First-principles data

* CuTbAs$_{2}$ (space group P4/nmm), +1.5% (001) biaxial strain: r²SCAN total magnetic moment per atom 1.5 μ_B/atom
* Bi$_{2}$Sr$_{5}$OTe (space group P4/mmm), at 4.5 GPa: r²SCAN V/N 31 Å³ per atom
* Fe$_{2}$CrScC (space group P4/mmm): LDA lowest zone-centre optic mode frequency (negative when imaginary) 147.6 1/cm
* C$_{14}$H$_{9}$I (space group Pnma), at 3 GPa: HSE06+D3(BJ) (remark: doubtful) m$_{e}$* 1.12 m₀
* GeSb$_{2}$Te$_{4}$, two-dimensional structure, uniaxially strained by +2% along a shortest lattice vector: HSE06@PBE (remark: doubtful) EA 4.6 eV
* AlW$_{2}$C (space group P6$_{3}$/mmc), applied [11$\bar{2}$0]–[0001] shear of +3.38%: HSE computed band-gap energy 0.0 eV
* Pd$_{3}$Ta (space group Pmmn): r2SCAN+rVV10 V/N 15 Å³ per atom; vs measured: Pd3Ta (I4/mmm): volume = 15.01 Å³/atom (diffraction)
* PtGe4 (space group P3121): SevenNet-0 (machine-learned potential) bulk modulus K 84 GPa
* SnAuCu (space group R$\bar{3}$m): SOGGA11 density of states N(E) averaged over approximately E$_{F}$ ± 0.2 eV 0.371 states/eV per atom
* WCrPb$_{2}$O$_{6}$ (space group Fm$\bar{3}$m): CHGNet 0.3.0 (machine-learned potential) V/N 13 Å³ per atom
* Mo$_{4}$ZrHfO$_{16}$ (space group C2), +0.5% (001) biaxial strain: vdW-DF2 (remark: doubtful) direction-averaged hole mass m$_{h}$ (harmonic mean) 2.120 m₀
* CoTiGe (space group P$\bar{6}$2m): optB88-vdW total magnetic moment per atom 0.0 μ_B/atom
* TaMo7 (space group P4/mmm), -2.4% uniaxial strain along [110]: r²SCAN energy difference ΔE with respect to the unstrained lattice 12.39 meV atom⁻¹, stress along the uniaxial loading direction (positive for tension) -10.38 GPa
* Al$_{10}$RhCuNi$_{8}$ (space group I4/mmm), (001)-plane biaxial strain: +4.5%, cell clamped out of plane: PET-OMat-S (machine-learned potential) energy difference ΔE with respect to the unstrained lattice 45.87 meV atom⁻¹, mean biaxial stress (tension positive) 11.98 GPa
* Rb$_{2}$Cs$_{2}$TeSe (space group Aem2): GGA-PBEsol (remark: doubtful: it relaxed to a cell whose proportions differ from the given one's by over 8%) direction-averaged hole mass m$_{h}$ (harmonic mean) 2.210 m₀, energy per atom referenced to the Imma atomic arrangement -0.163 meV atom⁻¹
* Cu$_{3}$Zn$_{4}$ (space group I4/mmm): GGA-PBEsol unit cell dimension a 2.993 Å, cell length c 19.66 Å, crystallographic density D$_{x}$ 8.528 g/cm3, mean nearest-neighbour (NN) spacing 2.510 Å
* NiZrSi (space group P$\bar{6}$2m): GGA-PBEsol computed band-gap energy 0.0 eV
* Al$_{4}$In$_{2}$N$_{3}$Sb$_{3}$ (space group P3m1): HSE computed band-gap energy 0.0 eV
* Nb5Ta (space group P-62m): r2SCAN-L heat of formation 0.3 eV atom⁻¹
* NiMnTe$_{2}$O$_{8}$ (space group P$\bar{3}$m1): rev-vdW-DF2+U+SOC computed band-gap energy 0.8 eV
* Pd7Ge (space group Fm-3m): optPBE-vdW V/N 15 Å³ per atom
* LuYSrF$_{8}$ (space group C2): HSE V/N 13 Å³ per atom
* MnP-type MoAs (space group Pnma), uniaxial strain ∥ [010]: +0.75%: vdW-DF3-opt1 density of states N(E) averaged over approximately E$_{F}$ ± 0.2 eV 0.598 states/eV per atom
* kyanite (Al2SiO5) (space group P-1), -3.6% biaxial strain in the (100) plane: r²SCAN direction-averaged hole mass m$_{h}$ (harmonic mean) 2.058 m₀, mean biaxial stress (tension positive) -17.66 GPa
* Y3AgPd2Si2Ge (space group Amm2), +3% uniaxial strain along [100]: OFR2 computed band-gap energy 0.0 eV
* Ta$_{4}$As$_{5}$ (space group I4/m): GGA-PBEsol V/N 18 Å³ per atom
* CoMgLi$_{2}$N$_{2}$ (space group R3m): GGA-PBEsol (remark: not the ground state) V/N 9 Å³ per atom
* AuAlSe2 (space group I-42d): HSE m$_{e}$* 0.11 m₀
* GaSiP (space group R3m): OFR2 m$_{e}$* 0.34 m₀
* Ca$_{4}$N$_{2}$Se (space group Cmcm), at 15 GPa: r²SCAN V/N 17 Å³ per atom
* CoFeReGe (space group F$\bar{4}$3m): HISS density of states N(E) averaged over approximately E$_{F}$ ± 0.2 eV 0.314 states/eV per atom, spin polarization P close to the Fermi level 46.93 %, Hill-averaged shear modulus G$_{H}$ 41.76 GPa, aggregate Young's modulus Y (VRH) 117.7 GPa, stiffness matrix element C11 223.6 GPa, stiffness matrix element C12 211.7 GPa
* D019 InNi$_{3}$, at 12 GPa: GGA-PBEsol total magnetic moment per atom 0.1 μ_B/atom